## β-MoSi2 [P6222, No. 180]
MACE-MPA-0 (machine-learned potential) results
G_VRH: 173.8 GPa
E_VRH: 426.8 GPa
C11: 482.2 GPa
C12: 109.2 GPa
C13: 168.5 GPa
C33: 499.9 GPa
experiment: MoSi2 (I4/mmm): Young's modulus = 407 GPa; MoSi2 (tetragonal, I4/mmm): shear modulus = 164.8 GPa (about 95% dense, 5.991 g/cc)

## orthorhombic Ti3Co2Ni2Si5 [Pmm2, No. 25]
MACE-MPA-0 (machine-learned potential) results
G_VRH: 49.59 GPa
E_VRH: 133.8 GPa

## orthorhombic Cd3PAs [Cmme, No. 67]
MACE-MPA-0 (machine-learned potential) results
G_VRH: 15.69 GPa
E_VRH: 42.56 GPa
νH: 0.356
polycrystalline P-wave velocity: 3.511 km/s
S-wave velocity of the polycrystalline material: 1.659 km/s
Debye temperature derived from elastic moduli: 188.1 K

## rutile SnO2 [P42/mnm]
RPBE results
G_VRH: 83.60 GPa
E_VRH: 213.8 GPa
C11: 199.3 GPa
C12: 126.4 GPa
C13: 119.0 GPa
experiment: shear modulus = 101.8 GPa (cassiterite (rutile structure), 298 K, isotropic average), Young's modulus = 263 GPa (298 K), C11 = 261.7 GPa (cassiterite (rutile structure), 298 K), C12 = 177.2 GPa (single crystal), C13 = 155.5 GPa (cassiterite (rutile structure), 298 K)